First-principles data

Formula  Space group  Case  Functional  Result  lab value
NiO  R-3m  Li_{Ni} center, 1 out of 14  PBEsol  unit cell dimension a 2.908 Å; c-axis length 7.093 Å; average distance from the dopant site to its 6 nearest neighbors 2.131 Å; relative change in volume per atom -0.965 %  -
YAlPAs  Pmm2  Si_{Al} center, 10% Si-doped  r²SCAN  unit cell dimension a 4.073 Å; b-axis lattice constant 4.140 Å; c-axis length 6.289 Å; average distance from the dopant site to its 4 nearest neighbors 2.349 Å; relative change in volume per atom -0.837 %  -
Au2Cu3Al5  C2/m  -  PBE  unit cell dimension a 12.48 Å; b-axis lattice constant 4.179 Å; c-axis length 7.351 Å; ρ_calc 7.678 g cm⁻³; mean nearest-neighbour distance 2.510 Å; conventional unit cell angle β 125.8 °  -
ZrNCl  R-3m  O substituting for Cl, 1 in 8  PBE+D3(BJ)  unit cell dimension a 3.590 Å; c-axis length 27.44 Å; average distance from the dopant site to its 6 nearest neighbors 2.398 Å; relative change in volume per atom -0.915 %  -
FeMoGe2  P21  -  PBE  unit cell dimension a 4.891 Å; b-axis lattice constant 4.846 Å; c-axis length 4.906 Å; ρ_calc 8.485 g cm⁻³; mean nearest-neighbour distance 2.458 Å; conventional unit cell angle β 90.33 °  -
α-cristobalite GeO2  P41212  N_{O} center, 1 out of 16  PBEsol  unit cell dimension a 4.996 Å; c-axis length 7.165 Å; average distance from the dopant site to its 2 nearest neighbors 1.841 Å; relative change in volume per atom 0.187 %  -
WMoN2  Pmc21  -  r²SCAN  unit cell dimension a 2.854 Å; b-axis lattice constant 5.014 Å; c-axis length 5.658 Å  -
Al8Te2Se3S3  Cm  -  r2SCAN+D3(BJ)  unit cell dimension a 16.66 Å; b-axis lattice constant 3.763 Å; c-axis length 12.97 Å; ρ_calc 3.301 g cm⁻³; mean nearest-neighbour distance 2.422 Å; conventional unit cell angle β 95.95 °  -
Sb4Se3Te3  -  S_{Se} center (6-fold site) in a sheet, 1 out of 6  r²SCAN  unit cell dimension a 4.251 Å; b-axis lattice constant 7.105 Å; thickness d from the bottommost to the topmost atom 7.698 Å; average distance from the dopant site to its 6 nearest neighbors 3.088 Å; per-atom area change ΔA/A_0 1.283 %  -
AlBN2  P-4m2  -  PBEsol  unit cell dimension a 2.796 Å; c-axis length 4.126 Å; ρ_calc 3.389 g cm⁻³; mean nearest-neighbour distance 1.693 Å; average distance from N to its 4 nearest neighbors 1.743 Å  -
Si3Ge5  Cm  -  PBEsol  unit cell dimension a 14.66 Å; b-axis lattice constant 3.938 Å; c-axis length 6.808 Å; conventional unit cell angle β 117.6 °  -
Zr2Mo2C3Si  P63mc  Al_{Si} center, 16.7% Al-doped  r²SCAN  unit cell dimension a 3.200 Å; c-axis length 23.36 Å; average distance from the dopant site to its 6 nearest neighbors 2.821 Å; relative change in volume per atom 0.526 %  -
Nb4AsP3  Cc  Se substituting for P (site 2 of 3), 1 in 12  PBE  unit cell dimension a 9.580 Å; b-axis lattice constant 9.580 Å; c-axis length 6.242 Å; average distance from the dopant site to its 6 nearest neighbors 2.620 Å; relative change in volume per atom 0.636 %  -
PtTe  R-3m  -  PBE  unit cell dimension a 4.000 Å; c-axis length 20.55 Å; ρ_calc 11.29 g cm⁻³; mean nearest-neighbour distance 2.620 Å; shortest interatomic distance d_min 2.620 Å  a = 3.963, c = 19.983 Å (ZrCl type, monoclinic structure described in idealised rhombohedral symmetry, hexagonal axes)
ScBiSb2Se3Te3  -  isolated sheet  PBE  unit cell dimension a 4.154 Å; b-axis lattice constant 7.273 Å; thickness d from the bottommost to the topmost atom 7.245 Å  -
PtNi3  Cmmm  -  PBEsol  unit cell dimension a 5.088 Å; b-axis lattice constant 7.088 Å; c-axis length 2.608 Å  -
211 MAX phase Zr2AlC  -  -  r²SCAN  unit cell dimension a 3.319 Å; c-axis length 14.59 Å  a = 3.323, c = 14.57 Å (powder XRD)
Al2TeS  -  isolated sheet  r²SCAN  unit cell dimension a 3.836 Å; mean nearest-neighbour distance 2.494 Å; thickness d from the bottommost to the topmost atom 4.870 Å; average distance from S to its 3 nearest neighbors 2.396 Å  -
galena (PbS)  -  Al_{Pb} center, 1 out of 16  PBEsol  unit cell dimension a 5.889 Å; average distance from the dopant site to its 6 nearest neighbors 2.737 Å; relative change in volume per atom -0.674 %  -
famatinite-type Cu3SbSe4  -  Cd_{Cu} center (site 1 of 2), 8.33% Cd-doped  PBE  unit cell dimension a 5.782 Å; c-axis length 11.52 Å; average distance from the dopant site to its 4 nearest neighbors 2.667 Å; relative change in volume per atom 2.652 %  -
Ti2FeCo  P4/mmm  Mn substituting for Co, 12.5% Mn  PBE  unit cell dimension a 4.201 Å; c-axis length 2.962 Å; average distance from the dopant site to its 8 nearest neighbors 2.552 Å; relative change in volume per atom -0.246 %  -
Ga3Al2N5  Cm  Si_{Al} center (site 1 of 2), 1 out of 6  PBEsol  unit cell dimension a 10.44 Å; b-axis lattice constant 3.143 Å; c-axis length 7.699 Å; average distance from the dopant site to its 4 nearest neighbors 1.785 Å; relative change in volume per atom -0.247 %  -
YInAlN3  P3m1  -  PBEsol  unit cell dimension a 3.232 Å; c-axis length 7.783 Å; ρ_calc 6.430 g cm⁻³; mean nearest-neighbour distance 2.235 Å; average distance from Y to its 6 nearest neighbors 2.339 Å  -
demicheleite-(I) (BiSI)  -  -  r2SCAN+D3(BJ)  unit cell dimension a 8.592 Å; b-axis lattice constant 4.174 Å; c-axis length 10.41 Å  a = 8.516, b = 4.176, c = 10.264 Å (powder, 300 K, synchrotron XRD, on the paper's own axes)
ZrAlB4  Pmmm  under +1% of biaxial strain in the (001) plane ({10-10} on the underlying hexagonal axes)  PBE  unit cell dimension a 3.143 Å; b-axis lattice constant 3.458 Å; c-axis length 5.299 Å  -
InGaAlAs3  -  (010)-oriented film, film thickness ca. 10 Å, Miller indices {100} referred to the underlying tetragonal lattice  PBE  unit cell dimension a 4.155 Å; b-axis lattice constant 17.67 Å; mean nearest-neighbour distance 2.508 Å; thickness d from the bottommost to the topmost atom 8.981 Å  -
lautite (CuAsS)  -  -  r²SCAN  unit cell dimension a 11.34 Å; b-axis lattice constant 3.768 Å; c-axis length 5.410 Å; ρ_calc 4.900 g cm⁻³; mean nearest-neighbour distance 2.269 Å; shortest interatomic distance d_min 2.267 Å  a = 11.356, b = 3.754, c = 5.453 Å (diffraction, on the paper's own axes); CuAsS (lautite, Pna21): density 4.9 g/cm³ (measured)
IrSn2  Fm-3m  -  PBEsol  unit cell dimension a 6.341 Å; ρ_calc 11.19 g cm⁻³; mean nearest-neighbour distance 2.746 Å; shortest interatomic distance d_min 2.746 Å  a = 6.34 Å (cF12)
Cd2SSe  P3m1  -  r²SCAN  unit cell dimension a 4.253 Å; c-axis length 6.936 Å; ρ_calc 5.134 g cm⁻³; mean nearest-neighbour distance 2.577 Å; shortest interatomic distance d_min 2.550 Å  -
fcc In  -  -  PBE  unit cell dimension a 4.789 Å; ρ_calc 6.943 g cm⁻³; mean nearest-neighbour distance 3.386 Å; shortest interatomic distance d_min 3.386 Å  In (distorted ccp, I4/mmm): density 7.31 g/cm³
Hf2ZrTi2N5  C2/m  Sn substituting for Ti, 1 in 6  r²SCAN  unit cell dimension a 9.989 Å; b-axis lattice constant 4.482 Å; c-axis length 7.055 Å; average distance from the dopant site to its 6 nearest neighbors 2.216 Å; relative change in volume per atom 2.132 %  -
InGaS2Te  Imm2  -  r²SCAN  unit cell dimension a 7.186 Å; b-axis lattice constant 7.603 Å; c-axis length 10.63 Å; ρ_calc 4.303 g cm⁻³; mean nearest-neighbour distance 2.413 Å; shortest interatomic distance d_min 2.285 Å  -